{"formula": "C6La2Sb", "sg": "No. 164", "xc": "r2SCAN+rVV10", "magnetic moment per atom [μB/atom]": 0.0}
{"formula": "BeMnP", "sg": "No. 62", "xc": "DFT-r2SCAN", "magnetic moment per atom [μB/atom]": 0.0}
{"formula": "Au2CsP", "sg": "No. 129", "xc": "r2SCAN+rVV10", "magnetic moment per atom [μB/atom]": 0.0}
{"formula": "BeNi3S4", "sg": "No. 115", "xc": "r2SCAN+rVV10", "magnetic moment per atom [μB/atom]": 0.0}
{"formula": "Ag2C4N4Sr", "sg": "No. 139", "xc": "DFT-r2SCAN", "magnetic moment per atom [μB/atom]": 0.0}
{"formula": "BaBiNa", "sg": "No. 62", "xc": "r2SCAN+rVV10", "magnetic moment per atom [μB/atom]": 0.0}
{"formula": "CFe24Lu2", "sg": "No. 123", "xc": "DFT-r2SCAN", "magnetic moment per atom [μB/atom]": 2.2}
{"formula": "SrRe2O8", "sg": "I4/m", "xc": "r2SCAN+rVV10", "magnetic moment per atom [μB/atom]": 0.0}
{"formula": "GdPdTe", "sg": "F-43m", "xc": "DFT-PBE", "magnetic moment per atom [μB/atom]": 0.0}
{"formula": "Cd3CsScTe5", "sg": "No. 160", "xc": "DFT-r2SCAN", "magnetic moment per atom [μB/atom]": 0.0}
{"formula": "Cs2Fe(SO4)F2", "sg": "P21", "xc": "r2SCAN+U", "magnetic moment per atom [μB/atom]": 0.0}
{"formula": "Ir2OsPdTa4", "sg": "No. 123", "xc": "DFT-r2SCAN", "magnetic moment per atom [μB/atom]": 0.0}
{"formula": "B2Ir3Mg", "sg": "No. 180", "xc": "DFT-r2SCAN", "magnetic moment per atom [μB/atom]": 0.0}
{"formula": "CdRbSb", "sg": "No. 194", "xc": "HSEsol", "magnetic moment per atom [μB/atom]": 0.0}
{"formula": "Be3(AsO4)2·2H2O", "sg": "No. 15", "xc": "r2SCAN+rVV10", "magnetic moment per atom [μB/atom]": 0.0}
{"formula": "F5RbTe", "sg": "No. 107", "xc": "PBE0", "magnetic moment per atom [μB/atom]": 0.0}
{"formula": "BrCl3Tl4", "sg": "No. 229", "xc": "r2SCAN+rVV10", "magnetic moment per atom [μB/atom]": 0.0}
{"formula": "Hf3Cu4Si4", "sg": "Immm", "xc": "DFT-r2SCAN", "magnetic moment per atom [μB/atom]": 0.0}
{"formula": "BaSrNiPoO6", "sg": "I-4", "xc": "r2SCAN+U", "magnetic moment per atom [μB/atom]": 0.0}
{"formula": "cobalt metavanadate", "sg": "No. 15", "xc": "r2SCAN+U", "remark": "the magnetic order is undecided", "magnetic moment per atom [μB/atom]": 0.3, "lab value": "CoV2O6 (P-1): saturation moment per atom 0.3222 μB (powder, in a saturating field, 2 K, magnetisation isotherm)"}
{"formula": "OZr8", "sg": "No. 225", "xc": "DFT-r2SCAN", "magnetic moment per atom [μB/atom]": 0.0}
{"formula": "Cu3S8Ta4", "sg": "No. 160", "xc": "DFT-PBE", "magnetic moment per atom [μB/atom]": 0.0}
{"formula": "HgK4P2", "sg": "No. 166", "xc": "DFT-HSE06", "magnetic moment per atom [μB/atom]": 0.0}
{"formula": "Ca12Ni2Zn3", "sg": "No. 139", "xc": "DFT-r2SCAN", "magnetic moment per atom [μB/atom]": 0.0}